Crystal; Symmetry; Functional; Volume [Å³ per atom]; lab value
La2ZnSb4; P-4m2; r2SCAN; 29; -
NaCo2(SeO4)2(OH)·H2O; Cm; r2SCAN+rVV10; 11; -
Ca12MgAg5; Immm; r2SCAN; 32; -
PbCuAsO4; P-1; r2SCAN+U+rVV10; 15; -
La10C4I15; P-1; r2SCAN+rVV10; 36; -
Mg3MoN4; Pmn21; r2SCANh; 13; -
Pd4Te; Fdd2; r2SCAN; 17; -
Cu2ZnSiTeS3; P1; r2SCAN+rVV10; 20; -
Bi2WO6; Aea2; HSE06; 14; Bi2WO6 (Pca21): volume = 13.55 Å³/atom (diffraction)
Tl2ThTe3; C2/m; r2SCAN+rVV10; 37; -
MnPt2; I41/amd; r2SCAN; 15; -
Y4SnTe3; Cmmm; r2SCAN+rVV10; 29; -
Sc3AsTe2; R-3m; r2SCAN; 24; -
Al2GeO5; I41/amd; r2SCAN; 11; -
AcHg2In; Fm-3m; r2SCAN+rVV10; 27; -
Tm5Y11O24; P1; r2SCAN; 15; -
Ba3ZnON2; P4/mmm; r2SCAN; 22; -
epsilon1-Cu3Ge; -; OFR2; 12; -
Hf4GaGe; I422; r2SCAN; 19; -
Y4HgTe3; Cmmm; r2SCAN+rVV10; 29; -
MnTi2S6; P-3m1; HSE06; 22; -
beta-Ca2SiO4; P21/c; r2SCAN; 12; volume = 12.24 Å³/atom (diffraction)
ordered W0.75Mo0.25Se2; P-6m2; r2SCAN+rVV10; 21; -
NiVO4; C2/c; r2SCAN+U; 11; -